Simulation summary

Task: estimate the HSE12s result for ZrNbVN3 (Cm, No. 8) (on the lattice of TaNbVN3).
Answer: calculated band gap 0.00 eV

Q: What does DD-r2SCANH give for zircon-type YVO4?
A: The calculated band gap is 5.34 eV.
When it is measured, the band gap is 3.8 eV.

Q: What does DFT-HSE06 give for ZrOsSi (P-62m)?
A: The calculated band gap is 0.00 eV.
Measurements on ZrOsSi (Pnma) find a band gap of 0 eV (a metal, no gap).

Q: What does HSEsol give for CuAu-ordered Ga0.5Al0.5N (P-4m2, No. 115) (+3.38% shear strain between [100] and [001])?
A: The calculated band gap is 4.05 eV.

Task: estimate the DFT-HSE06 result for MgCN2 (R-3m, No. 166) (-1% biaxial strain in the (11-20) plane).
Answer: calculated band gap 5.09 eV

Task: estimate the DFT-HSE06 result for ordered Mg0.5Zn0.5Hf0.5Ti0.5N2 (P2/m, No. 10) (+1.2% biaxial strain in the (001) plane).
Answer: calculated band gap 1.82 eV

Task: estimate the DFT-r2SCAN result for Ta2MoAsP2 (Amm2, No. 38).
Answer: calculated band gap 0.00 eV

Task: estimate the DFT-PBEsol result for EuVNiAs2 (I-4m2).
Answer: calculated band gap 0.00 eV

Task: estimate the DFT-HSE06 result for HgPb4S5 (R-3m, No. 166).
Answer: calculated band gap 1.01 eV

Q: What does DFT-HSE06 give for Hf2Ru (I4/mmm, No. 139) (on the lattice of Ti2Ru)?
A: The calculated band gap is 0.00 eV.

Q: What does DFT-PBEsol give for MgIn2GeN4 (I-42m, No. 121) (-0.5% biaxial strain in the (100) plane)?
A: The calculated band gap is 0.85 eV.

Task: estimate the DFT-HSE06 result for MgCd5Se6 (C222, No. 21).
Answer: calculated band gap 1.83 eV

Task: estimate the HISS+SOC result for W3N2 (R-3c, No. 167).
Answer: calculated band gap 0.00 eV

Task: estimate the DFT-HSE06 result for Lu10CuAu (I4/mmm, No. 139) (+1.2% uniaxial strain along [001]).
Answer: calculated band gap 0.00 eV

Task: estimate the DFT-PBEsol result for GaBP2 (P3m1, No. 156) (+2.4% biaxial strain in the (10-10) plane).
Answer: calculated band gap 0.00 eV

Q: What does r2SCAN+SOC give for Ti2InN (R-3m)?
A: The calculated band gap is 0.00 eV.
Experiment gives Ti2InN (Cr2AlC type, P63/mmc) a band gap of 0 eV (a metal, no gap).

Task: estimate the HSE03 result for AgCuAl6 (Fm-3m).
Answer: calculated band gap 0.00 eV

Task: estimate the GW (G₀W₀@HSE06) result for InPS3Se (P1) (+1.5% uniaxial strain along [001]).
Answer: calculated band gap 3.73 eV

Q: What does DFT-HSE06 give for MgCdSn2P2As2 (P1) (+3% uniaxial strain along [100])?
A: The calculated band gap is 1.11 eV.

Task: estimate the TASK result for monoclinic Ba2BiSbO6.
Answer: calculated band gap 2.77 eV

Q: What does PBEsol0 give for GaBNP (Pmc21)?
A: The calculated band gap is 1.99 eV.

Q: What does DFT-HSE06 give for V7Pt (Im-3m, No. 229)?
A: The calculated band gap is 0.00 eV.

Q: What does HISS give for fergusonite LuTaO4 (C2/c, No. 15)?
A: The calculated band gap is 6.56 eV.

Task: estimate the AM05 result for Cd4BeTe5 (R3m, No. 160) (+2% uniaxial strain along [0001]).
Answer: calculated band gap 0.75 eV